Q: What does DFT (r2SCAN) give for CuMnSb (I-4m2)?
A: The electronic density of states near the Fermi level (within about 0.4 eV) is 0.182 states/eV per atom and the maximum site-projected spin moment is 4.106 μ_B.
In the lab, CuMnSb (cubic, F-43m) shows an ordered moment of 3.9 μB (for Mn, 4.2 K).

Q: What does DFT (r2SCAN) give for the (11-20) aluminium oxide surface (R-3) (7.2 Å thick film)?
A: The computed lowest direct band-gap energy E_dir is 4.340 eV.
Experiment gives bulk Al2O3 (R-3c) a band gap of 8.8 eV.